crystal; space group; system; theory; remark; result; lab value
orthorhombic PbFeO(BO3); Pnma, orthorhombic; -; RPBE; -; spin moment of iron 3.61 μB; -
trigonal EuZn2P2; P-3m1, trigonal; -; vdW-DF3-opt2; -; formation energy per atom -0.8 eV atom⁻¹; -
cubic Bi12SiO20; I23, cubic; -; r2SCAN0; -; formation energy per atom -1.4 eV atom⁻¹; -
B11 TiAg; -; -; revTPSS; -; atomic volume 17 Å^3/atom; TiAg (P4/mmm): volume 17.17 Å³/atom (diffraction)
CsCl-type LaAg; -; -; revPBE+D3; -; bulk modulus K 56 GPa; bulk modulus 48.9 GPa (270 K, from measured elastic constants)
rock-salt BaSe; Fm-3m, cubic; -; B3LYP; -; bulk modulus K 35 GPa; bulk modulus 39.6 GPa (298 K, isothermal)
ZrTe3O8; Ia-3; -; r2SCAN; -; calculated band gap 4.3 eV; -
corundum-type Mg4Ta2O9; -; -; LDA; -; atomic volume 10 Å^3/atom; volume 10.82 Å³/atom (diffraction)
Zn2In2S5; R3m; on the r2SCAN+rVV10 structure; r2SCAN0; -; calculated band gap 1.7 eV; band gap 2.65 eV (IIIa, 77 K, direct, E perpendicular to c, reflection)
cubic K2Hg(CN)4; Fd-3m, cubic; -; LAK; -; "rigidity modulus μ of the isotropic aggregate 2.34 GPa; E (polycrystalline average) 6.78 GPa; ν_iso 0.449; single-crystal elastic constant C11 26.0 GPa; single-crystal elastic constant C12 20.2 GPa; single-crystal elastic constant C13 20.2 GPa"; -
LiMnPO4; Pnma; -; HSE06+D3; "D3 may have made this false; in its own antiferromagnetic order"; magnetic moment per atom 0.0 μB/atom; -
monoclinic AlI3; P21/c, monoclinic; -; optB88-vdW; -; "unit cell dimension a 9.602 Å; lattice constant b 6.044 Å; c-axis length 11.910 Å; interaxial angle β 107.90 degrees"; -
LiFePO4; Pnma; on the r2SCAN+U structure; B3LYP; -; calculated band gap 4.1 eV; -
2-MnP4; -; -; PBEsol; -; formation energy per atom -0.5 eV atom⁻¹; -
YAlO3; Pnma; -; LDA; -; static dielectric constant κ 16; static permittivity 15.7 (at microwave frequency)
LuN; Fm-3m; -; PBE; -; unit cell dimension a 4.772 Å; a = 4.766 Å (rock-salt)
defect chalcopyrite HgGa2S4; I-4; -; vdW-DF3-opt2; -; formation energy per atom -0.6 eV atom⁻¹; -
triclinic Tl4Ta2S11; P-1, triclinic; -; vdW-DF3-opt2; -; "unit cell dimension a 7.708 Å; lattice constant b 8.829 Å; c-axis length 13.294 Å; angle between the b and c axes 73.12 degrees; interaxial angle β 88.51 degrees; lattice angle γ 86.11 degrees"; -
cubic RbBH4; F-43m, cubic; -; r2SCANh; -; formation energy per atom -0.5 eV atom⁻¹; RbBH4 (Fm-3m): formation enthalpy -246 kJ/mol, or -0.425 eV/atom (298 K)
bismuthinite (Bi2S3); Pnma; on the r2SCAN+rVV10 structure; r2SCAN; of the electrons alone, at long wavelengths; "refractive index 3.45; double refraction 0.527"; -
half-Heusler YPtSb; -; -; PBEsol; -; calculated min. direct gap 0.34 eV; band gap 0.16 eV (high-temperature resistivity)
orthorhombic InI; Cmcm, orthorhombic; on the r2SCAN+rVV10 structure; HSE06, changed by as much as spin-orbit coupling changes the semilocal one; -; calculated band gap 1.4 eV; -
monoclinic Ca2InNbO6; P21/c, monoclinic; -; PBE; -; "unit cell dimension a 5.558 Å; lattice constant b 5.769 Å; c-axis length 9.747 Å; interaxial angle β 124.90 degrees"; -
wurtzite BeO; -; -; r2SCAN; -; "sound velocity, longitudinal 12.1 km/s; shear-wave speed 7.39 km/s; T_D 1276 K"; longitudinal speed of sound 11.44 km/s (ceramic, 99.9% pure, 0.6% porosity), transverse speed of sound 7.345 km/s (bromellite, polycrystal, 298 K, ultrasonic interferometry), Debye temperature 1173 K
cubic MnGa4; Im-3m, cubic; -; PBE+D3; -; atomic volume 17 Å^3/atom; -
monoclinic Ca4GdO(BO3)3; Cm, monoclinic; -; PBE0; -; calculated band gap 6.9 eV; -
layered perovskite Sr2Nb2O7; Cmc21, orthorhombic; -; revPBE+D3; -; formation energy per atom -2.9 eV atom⁻¹; -
tetragonal BaCuSF; P4/nmm, tetragonal; -; optB88-vdW; -; "unit cell dimension a 4.116 Å; c-axis length 9.017 Å"; a = 4.123, c = 9.033 Å
FePS3; C2/m; -; HSE06+D3; "D3 may have made this false; in its own antiferromagnetic order"; magnetic moment per atom 0.0 μB/atom; -
hauerite (MnS2); -; -; r2SCAN0; -; atomic volume 19 Å^3/atom; volume 18.76 Å³/atom (diffraction)
hexagonal LaBr3; P63/m; on the r2SCAN+rVV10 structure; LC-ωPBE; -; calculated min. direct gap 9.70 eV; band gap 5.9 eV
CsGdZnTe3; Cmcm; -; r2SCAN0; in its own antiferromagnetic order; magnetic moment per atom 0.0 μB/atom; -